Computed values

MnGeO3 (R3c), -1.2% biaxial strain in the (0001) plane | GGA-PBE | largest spin moment on one atom: 4.277 μB | energy relative to the unstrained cell: 3.983 meV/atom | mean in-plane stress, positive in tension: -4.959 GPa [experiment: unstrained MnGeO3 (orthopyroxene (enstatite type), Pbca): ordered moment 4.37 μB (for Mn, 1.1 K, first Mn sublattice, neutron diffraction)]
zinc telluride (ZnTe) | HSE | calculated band gap: 1.84 eV [experiment: band gap 2.26 eV (cubic, 300 K)]
ZrTiGe2Si2 (C2), +1% biaxial strain in the (001) plane | r²SCAN | lattice constant a: 5.104 Å | lattice constant b: 8.752 Å | lattice constant c: 5.100 Å | density: 5.726 g/cm³ | mean distance to the nearest neighbour: 2.640 Å | shortest distance from Si to its first shell of neighbours: 2.625 Å
In3GaAs4 (Cm, #8) | optB86b-vdW | calculated band gap: 0.00 eV [experiment: In0.75Ga0.25As (alloy, F-43m): band gap 0.57 eV (12 K, band-to-band photoluminescence peak)]